Ti7GeO16(010) surface in Pc, no. 7; r2SCAN; γ_surf 2.07 J m-2
GdNb2O6 in P-1; r²SCAN+rVV10; E_f -3.15 eV/atom
Li2In2SiS6 in Cc; HSE06; calculated minimum direct band gap 3.26 eV [observed: band gap 3.61 eV (powder)]
HfNbB2 in Amm2; r²SCAN+rVV10; modulus of rigidity (G) 190 GPa; Young's modulus E 450 GPa
CeSnOS2 in P4/nmm; r2SCAN; E_f -1.97 eV/atom
Bi2SeS2 in Pnma; r²SCAN+rVV10; cell volume per atom 26.1 Å³ per atom
ordered Hf0.5Zr0.5O2(10-1) surface in P21/c, no. 14; r²SCAN+rVV10; γ_surf 1.63 J m-2
Cr4Re(101) surface in I4/m, no. 87; r2SCAN; workfunction 4.11 eV
ordered Mg1.5Zn0.5Au(041) surface in Cmmm, no. 65; r2SCAN; workfunction 3.85 eV
Ag2CdGeTe2Se2 in C2, (100) surface; r²SCAN+rVV10; semilocal EA 4.54 eV; ionization potential (semilocal DFT) 4.94 eV
Y6Mg5Sn in Cmmm, no. 65; r2SCAN; bulk modulus B 48 GPa
Ag2ZnSiSe4 in Pmn21, no. 31; HSE06; cell volume per atom 24.4 Å³ per atom